DFT results

crystal; space group; case; functional; remark; result; lab value
rhombohedral Sn₂GeSi; R3m; -; HSE06; -; density of states within about 0.2 eV of the Fermi energy 0.042 states/eV per atom; -
tetragonal Y₃LiAl₂; P4/mmm; -; PBEsol; -; "Voigt–Reuss–Hill shear modulus 31.18 GPa; Young's modulus (Voigt–Reuss–Hill average) 77.01 GPa; elastic constant C11 73.36 GPa; elastic constant C12 33.57 GPa; elastic constant C13 40.01 GPa; elastic constant C33 62.52 GPa"; -
orthorhombic MoRhAg; Imm2; -; PBEsol; -; lowest q = 0 optical phonon frequency ν_opt (minus sign if imaginary) 141.5 1/cm; -
orthorhombic Mg₂Pd₂Al; Immm; uniaxially strained by +1.5% along [001], zero transverse strain; r²SCAN; without LO-TO splitting; maximum zone-center phonon frequency (no LO-TO splitting) 368 1/cm; -
rhombohedral Sb₂Se₂Te; R-3m; under 3 GPa; r2SCAN+D3(BJ); -; atomic volume 26.9 Å3/atom; Sb2Se2Te (R3m) at ambient pressure: volume = 28.79 Å³/atom (diffraction)
2H-VTe2; P63/mmc; -; rVV10; -; heat of formation -0.23 eV atom⁻¹; -
rhombohedral In₃Al₂P₃Sb₂; R3m; +1.5% [11-20]/[0001] shear strain; r²SCAN; -; lowest q = 0 optical phonon frequency ν_opt (minus sign if imaginary) 30.36 1/cm; -
AgZnGa6; P4/mmm; -; HSE06; -; calculated band-gap energy 0.00 eV; -
monoclinic K₂AcScSe₄; P2/m; -; DSH; -; calculated band-gap energy 3.42 eV; -
trigonal CsInW₂O₈; P-3m1; ε_biax = -1% in the (10-10) plane; r²SCAN; -; "E_strained − E_unstrained 0.656 meV/atom; mean in-plane stress σ_∥ (positive = tensile) -0.519 GPa"; -
rhombohedral Zn₂SeTe; R-3m; -; PBEsol; -; Debye temperature from elastic constants 262.1 K; -
tetragonal SrScPd₂Al; I-4m2; -; PBEsol; -; electron-phonon resistivity at 300 K 27.4 uOhm cm; -
rhombohedral LaH₂Br; R-3m; under 6 GPa; PET-MAD-S 1.6+D3(BJ) (machine-learned potential); without LO-TO splitting; maximum zone-center phonon frequency (no LO-TO splitting) 1205 1/cm; -
tetragonal Ti₄TaAg₃; P4/mmm; -; r²SCAN; -; lowest q = 0 optical phonon frequency ν_opt (minus sign if imaginary) 50.40 1/cm; -
tetragonal Mg₂AgAlSe₄; I-42m; -; HSE06; -; lowest q = 0 optical phonon frequency ν_opt (minus sign if imaginary) 49.57 1/cm; -
tetragonal Nb₃In; P4/mmm; -; WC; -; calculated band-gap energy 0.00 eV; Nb3In (Pm-3n): band gap = 0 eV (a metal, no gap)